Simulation summary

compound & symmetry & system & theory & remark & result & lab value \\
\hline
cubic BAs & F-43m, #216 & - & PBE & - & electron effective mass 0.30 m0 & - \\
GeSe2 & I-42d, #122 & +4.5% axial strain in the [001] direction & PBE & without LO-TO splitting & highest phonon wavenumber at q = 0 (without LO–TO splitting) 280 cm⁻¹ & - \\
AgPbSi & P63/mmc & - & PET-MAD-S 1.6 (machine-learned potential) & - & frequency of the lowest Γ-point optical mode (negative values denote imaginary frequencies) -30.19 cm⁻¹ & - \\
Ge2SiN4 & Cc & -1% uniaxial strain along [010] & PBEsol & doubtful & harmonic average of the effective mass of holes over crystal directions 1.369 m0 & - \\
La2WO6 & I-42m, #121 & under biaxial strain of +2% in the (001) plane & PBEsol & - & E(ε) − E(0) 4.410 meV per atom; avg. in-plane stress (+ = tension) 2.265 GPa & - \\
BaCaSn2O6 & P4/mmm, #123 & - & PBE & - & E_f -2.12 eV atom⁻¹ & - \\
SiGe & I-4m2, #119 & - & RPBE & doubtful: it includes the strain energy of another functional's geometry & E_f 0.37 eV atom⁻¹ & - \\
Se & P3121, #152 & - & LDA & - & computed direct band gap 0.421 eV & smallest direct gap = 1.95 eV (at an unstated temperature) \\